Simulation summary

| formula | space group | case | method | remark | result | lab value |
|---|---|---|---|---|---|---|
| tetragonal ordered HgSe0.125Te0.875 | P-42m | bismuth atom occupying a tellurium lattice site (site 2 of 4), substituted fraction x = 1/14 | r2SCAN | - | lattice constant a 6.491 Å; lattice constant c 13.22 Å; mean distance from the doped site to its 4 nearest neighbours 2.825 Å; change in volume per atom 0.270 % | - |
| rhombohedral Hf3Cr2C2N3 | R3m | oxygen atom occupying a nitrogen lattice site (site 1 of 3), substituted fraction x = 1/12 | PBEsol | - | density of states within about 0.4 eV of the Fermi level 0.471 states/eV per atom; spin polarisation near the Fermi level 37.83 %; net spin moment of the cell 14.17 μB; largest spin moment on one atom 1.753 μB | - |
| geikielite (MgTiO3) | R-3 | (10-11) surface, 8.3 Å film | r2SCAN | - | electron affinity 2.69 eV | - |
| orthorhombic lithium peroxide (LiO) | Pnma | (001) face, 12.3 Å thick film | PBEsol | - | theoretical smallest direct gap 2.457 eV | bulk LiO (P63/mmc): optical gap = 3.0 eV (powder, 295 K, UV/Vis diffuse reflectance) |
| trigonal FeCo4Ni | P3m1 | (11-20) face, 6.1 Å thick film | PBEsol | - | surface energy 2.84 J/m2 | - |
| In3AlAsSb3 | P3m1 | Zn substituting for Al, 1 in 4 | PET-MAD-S 1.6 (machine-learned potential) | - | substitution energy 0.37 eV | - |
| trigonal ZrP2O6F2 | P-3m1 | - | rVV10 | doubtful | mean electron effective mass 1.08 m_e | - |
| MnAl3 | - | (100) film, roughly 9 Å in thickness, outermost Al sites occupied by In | PBEsol | - | density of states within about 0.2 eV of the Fermi level 0.557 states/eV per atom; spin polarisation near the Fermi level -10.66 %; largest spin moment on one atom 2.638 μB | - |
| tetragonal WPd6Zn | P4/mmm | neutral palladium-on-tungsten antisite defect, 32-atom simulation cell | HSE06 | - | density of states within about 0.4 eV of the Fermi level 0.395 states/eV per atom | - |
| Pd8AuSn2 | C2/m | (100) surface, 13.3 Å film | HSE06 | - | density of states within about 0.2 eV of the Fermi level 0.361 states/eV per atom | - |
| monoclinic InAl5Sb6 | Pm | neutral vacancy on the antimony sublattice (site 6 of 6), supercell size: 48 atoms, reference: pure elements | LDA | doubtful: it includes the strain energy of another functional's geometry | formation energy 4.11 eV | - |
| Ba2MoO4 | I4/mmm | neutral B interstitial, 35-atom cell, from the pure elements | BLYP | doubtful: it includes the strain energy of another functional's geometry | formation energy 7.16 eV | - |